Computed values

formula	space group	case	functional	mean atomic volume [A^3/atom]	expt.
half-Heusler HfRhBi	-	-	r2SCAN+rVV10	21	-
Li5Ir2Ga2	P-3m1, #164	-	r²SCAN	14	-
Cs2Co3Se4	Ibam	-	r2SCAN+rVV10	27	-
Ta3V2Ru5	P2/m, #10	-	GGA-PBE	15	-
Fe2OCl4	P-1, #2	-	r²SCAN	26	-
Th3Al2	P4/mbm	-	r²SCAN	28	-
KLaSe2	P4/mmm, #123	no spin	r²SCAN	28	-
CaHfO3	R-3, #148	-	HSE	14	-
Co2P	Fm-3m, #225	-	GGA-PBE	11	Co2P (Pnma): volume = 10.92 Å³/atom (diffraction)
YWC2	Pnma	-	r²SCAN	13	-
Fe2Cr2O9	C2/m, #12	-	r2SCAN+U	20	-
HfClF3	C2/m, #12	-	HSE	19	-